Calculations on HfV2Al4 (space group I4/mmm) (on the lattice of HfV2Ga4) with r2SCAN (remark: without LO-TO splitting) yield a top zone-centre optical mode of 457 cm⁻¹.
Calculations on Sc3Se (space group Cmcm) with PBEsol (remark: without LO-TO splitting) yield a top zone-centre optical mode of 260 cm⁻¹.
With MACE-MPA-0 (machine-learned potential), we obtain for tetragonal Ru$_2$Ga$_3$ (space group I4/mmm, tetragonal) (remark: without LO-TO splitting) a top zone-centre optical mode of 212 cm⁻¹.
With MACE-MPA-0 (machine-learned potential), we obtain for monoclinic Ta$_4$CN$_3$ (space group Pm, monoclinic) (remark: without LO-TO splitting) a top zone-centre optical mode of 626 cm⁻¹.
With PET-OMAD-S (machine-learned potential), we obtain for rhombohedral MgVN$_2$ (space group R$\bar{3}$m, rhombohedral) (remark: without LO-TO splitting) a top zone-centre optical mode of 729 cm⁻¹.
With r2SCAN, we obtain for monoclinic Cu$_2$Al$_2$S$_3$Te (space group C2, monoclinic) (remark: without LO-TO splitting) a top zone-centre optical mode of 426 cm⁻¹.
With r2SCAN, we obtain for Hg2MgZn3S6 (space group Cm) (remark: without LO-TO splitting) a top zone-centre optical mode of 361 cm⁻¹.
Calculations on rock-salt NaBr (space group Fm-3m) (at 3 GPa) with PBEsol (remark: without LO-TO splitting) yield a top zone-centre optical mode of 176 cm⁻¹. In experiments on NaBr (Fm-3m), the highest zone-centre phonon is 135 cm⁻¹ (film, far-infrared transmission).
Calculations on monoclinic Ca$_2$ZnCd$_3$Ga$_2$Al$_2$ (space group C2, monoclinic) (+2.25% shear strain between [001] and [010]) with PBEsol (remark: without LO-TO splitting) yield a top zone-centre optical mode of 266 cm⁻¹.
With WC, we obtain for rhombohedral SbAlF$_6$ (space group R$\bar{3}$, rhombohedral) (remark: without LO-TO splitting) a top zone-centre optical mode of 562 cm⁻¹.
Calculations on Ni3SnN (space group Pm-3m) (-1.5% biaxial strain in the (111) plane) with PBEsol (remark: without LO-TO splitting) yield a top zone-centre optical mode of 520 cm⁻¹.
Calculations on rhombohedral AuMnS$_2$ (space group R$\bar{3}$m, rhombohedral) (on the lattice of AuCoS2) with SevenNet-l3i5 (machine-learned potential) (remark: without LO-TO splitting) yield a top zone-centre optical mode of 499 cm⁻¹.
Calculations on orthorhombic Ba$_2$SrS$_3$ (space group Immm, orthorhombic) with r2SCAN (remark: without LO-TO splitting) yield a top zone-centre optical mode of 214 cm⁻¹.
With SevenNet-0+D3(BJ) (machine-learned potential), we obtain for Zn2SnGeO6 (space group R3) (remark: without LO-TO splitting) a top zone-centre optical mode of 622 cm⁻¹.
With r2SCAN, we obtain for NiAs-type MgTe (space group P63/mmc) (+1% biaxial strain in the (0001) plane) (remark: without LO-TO splitting) a top zone-centre optical mode of 305 cm⁻¹.
With PBEsol, we obtain for tetragonal WPdNi$_2$ (space group I$\bar{4}$m2, tetragonal) (remark: without LO-TO splitting) a top zone-centre optical mode of 271 cm⁻¹.
With PBEsol, we obtain for LaAuSeTe (space group R-3m) (on the lattice of LaAgSeTe) (remark: without LO-TO splitting) a top zone-centre optical mode of 170 cm⁻¹.
Calculations on tetragonal Ca$_2$CoPtN (space group P4/mmm, tetragonal) with r2SCAN (remark: without LO-TO splitting) yield a top zone-centre optical mode of 899 cm⁻¹.
Calculations on monoclinic Ga$_2$SeTe$_2$ (space group Cc, monoclinic) (-1.5% biaxial strain in the (010) plane) with PBEsol (remark: without LO-TO splitting) yield a top zone-centre optical mode of 268 cm⁻¹.
Calculations on monoclinic WMoNi$_2$ (space group Pm, monoclinic) with MACE-MPA-0 (machine-learned potential) (remark: without LO-TO splitting) yield a top zone-centre optical mode of 211 cm⁻¹.
Calculations on K3Ca2F7 (space group I4/mmm) with r2SCAN (remark: without LO-TO splitting) yield a top zone-centre optical mode of 453 cm⁻¹.
Calculations on Bi2ZrO5 (space group Cmc21) (on the lattice of Bi2TiO5) with PBEsol (remark: without LO-TO splitting) yield a top zone-centre optical mode of 771 cm⁻¹.
Calculations on tetragonal W$_2$SO$_5$ (space group P4mm, tetragonal) (+1% biaxial strain in the (110) plane) with MACE-MPA-0 (machine-learned potential) (remark: doubtful: it relaxed to a cell whose proportions differ from the given one's by over 8%; without LO-TO splitting) yield a top zone-centre optical mode of 1000 cm⁻¹.
With LDA, we obtain for rhombohedral ScAsO$_3$ (space group R3m, rhombohedral) (remark: without LO-TO splitting) a top zone-centre optical mode of 747 cm⁻¹.
With SevenNet-l3i5 (machine-learned potential), we obtain for monoclinic W$_2$VC$_2$Si (space group Cm, monoclinic) (remark: without LO-TO splitting) a top zone-centre optical mode of 614 cm⁻¹.
With PBEsol, we obtain for D022 VNi$_3$ (+1.6% uniaxial strain along [001]) (remark: without LO-TO splitting) a top zone-centre optical mode of 282 cm⁻¹.
Calculations on cubic MnRu$_2$Bi (space group Fm$\bar{3}$m, cubic) with r2SCAN (remark: without LO-TO splitting) yield a top zone-centre optical mode of 209 cm⁻¹.
Calculations on L12 Mn$_3$Ge (-2% biaxial strain in the (001) plane) with PBEsol (remark: without LO-TO splitting) yield a top zone-centre optical mode of 315 cm⁻¹.
With PET-OMAD-S (machine-learned potential), we obtain for Sc3GaAl2N6 (space group P-3m1) (remark: without LO-TO splitting) a top zone-centre optical mode of 706 cm⁻¹.
Calculations on hexagonal tantalum ditelluride (space group P6$_3$/mmc, hexagonal) (on the lattice of VTe2) with rVV10 (remark: without LO-TO splitting) yield a top zone-centre optical mode of 215 cm⁻¹.
With PET-OMat-S (machine-learned potential), we obtain for orthorhombic TaZr$_2$TiN$_4$ (space group Pmm2, orthorhombic) (remark: without LO-TO splitting) a top zone-centre optical mode of 567 cm⁻¹.
Calculations on cubic ZrIrAgIn (space group F$\bar{4}$3m, cubic) with HSE06 (remark: without LO-TO splitting) yield a top zone-centre optical mode of 179 cm⁻¹.